| formula | space group | system | theory | result | experiment |
|---|---|---|---|---|---|
| triclinic Rb₂Na₂ZrS₃Se | P1 | - | DFT-r2SCAN | volume per atom 35.7 Å3/atom | - |
| trigonal MgYZnGe₂ | P3m1 | - | DFT-r2SCAN | volume per atom 21.5 Å3/atom | - |
| tetragonal CsBaAs | P4/nmm | - | SCAN | calculated direct band gap 1.201 eV | - |
| orthorhombic Ge₂N₂O | Cmc2₁ | +1.6% biaxial strain in the (001) plane | DFT-r2SCAN | volume per atom 14.2 Å3/atom | unstrained Ge2N2O (Cmc21): volume = 13.68 Å³/atom (diffraction) |